We ran PBEsol on ordered HgSe₀.₆Te₀.₄ (Imm2) and found that its volume is 31.0 Å³ per atom. When CuCdAlS₃ (Cm) is calculated with r2SCAN, the volume is 20.5 Å³ per atom. In the lab, unstrained RbAg3Te2 (C2/m) shows a volume of 28.47 Å³/atom (diffraction). We ran MACE-MPA-0 (machine-learned potential) on RbAg3Te2 (P-3m1) (+1.6% biaxial strain in the (0001) plane) (remark: doubtful: it relaxed to a cell whose proportions differ from the given one's by over 8%) and found that its volume is 38.7 Å³ per atom. We ran HSE06 on SrCaSc₄O₈ (F4̄3m) and found that its volume is 13.7 Å³ per atom. Experimentally, unstrained SrAg4Sb2 (R-3m) has a volume of 23.19 Å³/atom (295 K, diffraction). When SrAg₄Sb₂ (R3̄m) (+3% strain applied along the [112̄0] axis) is calculated with PET-OMat-S (machine-learned potential), the volume is 24.1 Å³ per atom. When ordered Sc₀.₈₇₅Ga₀.₁₂₅N (I4/mmm) is calculated with PBEsol, the volume is 11.0 Å³ per atom. When BaMgPH (P6₃mc) is calculated with WC, the volume is 22.7 Å³ per atom. We ran MACE-MPA-0 (machine-learned potential) on AgMg₃Zn₂ (Amm2) and found that its volume is 18.3 Å³ per atom.